Computed values

According to DFT-PBEsol, Fe [Fm-3m] (remark: doubtful) has a stiffness matrix element C44 of 278.6 GPa, a Poisson's ratio (Hill) of 0.242, a polycrystalline longitudinal sound velocity of 7.838 km s⁻¹, a polycrystalline transverse sound velocity of 4.572 km s⁻¹ and a Debye temperature from elastic constants of 704.3 K. Experiment gives Fe (Im-3m) a longitudinal speed of sound of 5.94 km/s (polycrystal). Experiment gives Fe (phase not stated) a transverse speed of sound of 3240 m/s, or 3.24 km/s (Armco iron (commercially pure)) and a Debye temperature of 470 K (low-temperature limit, approximate). Experiment gives Fe (α, bcc, Im-3m) a Poisson's ratio of 0.28.
According to DFT-PBEsol, In2PAs [P-4m2] has a stiffness matrix element C44 of 38.95 GPa, a Poisson's ratio (Hill) of 0.293, a theoretical Vickers hardness (Hv, empirical model) of 4.450 GPa, a polycrystalline longitudinal sound velocity of 4.389 km s⁻¹, a polycrystalline transverse sound velocity of 2.375 km s⁻¹ and a Debye temperature from elastic constants of 264.1 K.
At the GFN1-xTB (tight binding) level, V₄NbN₅ [R-3m] shows a stiffness matrix element C44 of 72.87 GPa, a Poisson's ratio (Hill) of 0.359, a polycrystalline longitudinal sound velocity of 5.909 km s⁻¹, a polycrystalline transverse sound velocity of 2.774 km s⁻¹ and a Debye temperature from elastic constants of 465.3 K.
According to MACE-MPA-0 (machine-learned potential), ordered Hg₀.₂₅Cd₀.₇₅S₀.₇₅Se₀.₂₅ [P3m1] has a stiffness matrix element C44 of 12.24 GPa, a Poisson's ratio (Hill) of 0.361, a polycrystalline longitudinal sound velocity of 3.497 km s⁻¹, a polycrystalline transverse sound velocity of 1.633 km s⁻¹ and a Debye temperature from elastic constants of 181.4 K.
At the MACE-MPA-0 (machine-learned potential) level, CdSnSeTe [R3m] shows a stiffness matrix element C44 of 13.39 GPa, a Poisson's ratio (Hill) of 0.337, a polycrystalline longitudinal sound velocity of 3.012 km s⁻¹, a polycrystalline transverse sound velocity of 1.493 km s⁻¹ and a Debye temperature from elastic constants of 163.6 K.
According to EAM (force field), hcp Al [P63/mmc] (started as hcp) has a stiffness matrix element C44 of 24.95 GPa, an E − E(P63/mmc) of 6.08 meV per atom, a Poisson's ratio (Hill) of 0.330, a polycrystalline longitudinal sound velocity of 6.831 km s⁻¹, a polycrystalline transverse sound velocity of 3.440 km s⁻¹ and a Debye temperature from elastic constants of 448.6 K. Experiment gives Al (Fm-3m) a Poisson's ratio of 0.34 (bulk), a longitudinal speed of sound of 6300 m/s (293 K) and a Debye temperature of 428 K (low-temperature value). Experiment gives Al (phase not stated) a transverse speed of sound of 3.04 km/s (298 K, orientation average).
According to SevenNet-0 (machine-learned potential), ordered Mg₀.₄Hg₀.₆S₀.₈Se₀.₂ [R3m] has a stiffness matrix element C44 of 11.87 GPa.
According to PET-MAD-S 1.6 (machine-learned potential), SiGe5N8 [I-4] has a stiffness matrix element C44 of 171.1 GPa, a Poisson's ratio (Hill) of 0.273, a theoretical Vickers hardness (Hv, empirical model) of 17.73 GPa, a polycrystalline longitudinal sound velocity of 8.300 km s⁻¹, a polycrystalline transverse sound velocity of 4.636 km s⁻¹ and a Debye temperature from elastic constants of 692.5 K.
At the DFT (LDA) level, InN shows a stiffness matrix element C44 of 46.80 GPa, a Poisson's ratio (Hill) of 0.326, a theoretical Vickers hardness (Hv, empirical model) of 7.980 GPa, a polycrystalline longitudinal sound velocity of 5.433 km s⁻¹, a polycrystalline transverse sound velocity of 2.758 km s⁻¹ and a Debye temperature from elastic constants of 369.9 K. Experiment gives it a Vickers hardness of 11.2 GPa and a Debye temperature of 660 K (calorimetric, fit over narrow temperature range, heat capacity Debye fit). Experiment gives InN (P63mc) a C44 of 55 GPa (film, grazing-incidence inelastic x-ray scattering).
According to DFT (LDA), B1 VC has a stiffness matrix element C44 of 214.4 GPa, a Poisson's ratio (Hill) of 0.216, a polycrystalline longitudinal sound velocity of 10.53 km s⁻¹, a polycrystalline transverse sound velocity of 6.340 km s⁻¹ and a Debye temperature from elastic constants of 1021 K. Experimentally, VC (Fm-3m) has a Poisson's ratio of 0.22 (298 K).
According to GFN1-xTB (tight binding), Al₃PAs₂ [P3m1] has a stiffness matrix element C44 of 26.49 GPa, a Poisson's ratio (Hill) of 0.303, a theoretical Vickers hardness (Hv, empirical model) of 4.691 GPa, a polycrystalline longitudinal sound velocity of 5.710 km s⁻¹, a polycrystalline transverse sound velocity of 3.037 km s⁻¹ and a Debye temperature from elastic constants of 363.3 K.
At the PET-OMAD-S (machine-learned potential) level, Cd₄P₂Se [P-6m2] shows a stiffness matrix element C44 of 3.22 GPa and a Poisson's ratio (Hill) of 0.394.